{"compound": "olivine lithium nickel phosphate", "method": "DFT (PBEsol)", "remark": "without LO-TO splitting", "highest Γ-point phonon frequency [1/cm]": 1085}
{"compound": "TlCl", "space_group": "Pm-3m", "experimental value": "zone-centre TO phonon = 63 cm⁻¹ (infrared reflectivity oscillator fit)", "method": "HSEsol", "remark": "without LO-TO splitting", "highest Γ-point phonon frequency [1/cm]": 46}
{"compound": "beta-MnS", "space_group": "F-43m", "experimental value": "MnS (rock salt, Fm-3m): highest zone-centre phonon = 185 cm⁻¹ (infrared reflectance)", "method": "HSE06+D3", "remark": "without LO-TO splitting", "highest Γ-point phonon frequency [1/cm]": 301}
{"compound": "tetragonal bismuth oxychloride", "method": "r2SCAN+D4", "remark": "without LO-TO splitting", "highest Γ-point phonon frequency [1/cm]": 487}